Simulation summary

NiAs-type magnesium selenide; PBEsol+D4 (remark: without LO-TO splitting); highest zone-center phonon: 376 cm-1
magnesium tin nitride (MgSnN₂) (space group I4̄2d); PET-MAD-S 1.6 (machine-learned potential) (remark: without LO-TO splitting); highest zone-center phonon: 649 cm-1
ThSiSe (space group I4/mmm); r2SCAN meta-GGA (remark: without LO-TO splitting); highest zone-center phonon: 313 cm-1
cubic dicalcium stannide; PET-OMAD-S (machine-learned potential) (remark: without LO-TO splitting); highest zone-center phonon: 164 cm-1
sodium iron sulfide NaFeS₃ (space group R3̄); r2SCAN meta-GGA (remark: without LO-TO splitting); highest zone-center phonon: 424 cm-1
sodium tetrahydroaluminate (NaAlH₄) (space group Cmcm), on the lattice of NaGaH4; r2SCAN meta-GGA (remark: without LO-TO splitting); highest zone-center phonon: 1868 cm-1 [expt.: unstrained NaAlH4 (I41/a): highest zone-centre phonon 1762 cm⁻¹ (Raman)]
MgCdSSe (space group P4/mmm); WC (remark: without LO-TO splitting); highest zone-center phonon: 236 cm-1
silver copper iodide AgCu₂I₄ (space group P4̄2m), -2.4% biaxial strain in the (001) plane; PET-MAD-S 1.6 (machine-learned potential) (remark: without LO-TO splitting); highest zone-center phonon: 171 cm-1
LuMo₅ intermetallic (space group P4/mmm), +0.5% uniaxial strain along [100]; DFT (PBEsol) (remark: without LO-TO splitting); highest zone-center phonon: 262 cm-1
Ra₂YSbO₆ (space group Fm3̄m); r2SCAN meta-GGA (remark: without LO-TO splitting); highest zone-center phonon: 722 cm-1
LiSr₂AsO (space group P4/mmm); DFT (PBEsol) (remark: without LO-TO splitting); highest zone-center phonon: 347 cm-1
tetrachloroplumbane (PbCl₄) (space group I4̄2m), at 6 GPa; sX-LDA (remark: without LO-TO splitting); highest zone-center phonon: 380 cm-1
Ba₂SrSeO₆ (space group Fm3̄m); r2SCAN meta-GGA (remark: without LO-TO splitting); highest zone-center phonon: 725 cm-1
strontium magnesium sulfide Sr₅MgS₆ (space group C2/m), +1.2% uniaxial strain along [010]; PET-OMat-S (machine-learned potential) (remark: without LO-TO splitting); highest zone-center phonon: 255 cm-1
gallium bismuth arsenide Ga₂BiAs (space group P4̄m2); DFT (PBEsol) (remark: without LO-TO splitting); highest zone-center phonon: 223 cm-1
scandium tin phosphide Sc₂SnP (space group Cmcm), on the lattice of Sc2GaP; PET-OMat-S (machine-learned potential) (remark: without LO-TO splitting); highest zone-center phonon: 397 cm-1